DFT results

| Compound | Space group | Case | Functional | Result | experiment |
|---|---|---|---|---|---|
| KRb5F6 | C2/m | - | PBEsol | mass density 3.736 g/cm³; ⟨dNN⟩ 2.741 Å; lattice parameter a 6.813 Å; b lattice parameter 11.80 Å; unit-cell parameter c 6.809 Å; conventional-cell β 109.5 ° | - |
| TiMo2WGe8 | #6 | - | PET-MAD-S 1.6 (machine-learned potential) | ΔEf -0.13 eV atom⁻¹ | - |
| Ag(001) surface | - | 8.0 Å thick | r2SCAN | DOS near EF (about ±0.2 eV) 0.250 states/eV per atom | - |
| ZrSn2S6 | C2/m | sheet, 2 layers | PBE+D3(BJ) | directional harmonic mean hole mass ⟨1/mh*⟩⁻¹ 0.349 m_e | - |
| Cr2VAs2I2(001) surface | #12 | 6.1 Å thick | SevenNet-l3i5 (machine-learned potential) | surface energy per unit area 0.13 J/m² | - |
| LaMn2Ge2 | #139 | - | PBEsol | lattice parameter a 4.006 Å; unit-cell parameter c 10.90 Å; mass density 7.480 g/cm³; ⟨dNN⟩ 2.559 Å; closest atom–atom distance 2.411 Å | a = 4.196, c = 10.981 Å (ThCr2Si2-type tetragonal, 300 K, powder XRD) |
| PtTe2 | - | nanosheet | PBE | computed largest spacing between adjacent energy levels near the Fermi level 0.731 eV; computed E_LUMO − E_HOMO 0.731 eV | - |
| NiAg2Cu3(100) surface | #12 | 15.9 Å thick | r2SCAN | computed bandgap energy 0.00 eV | - |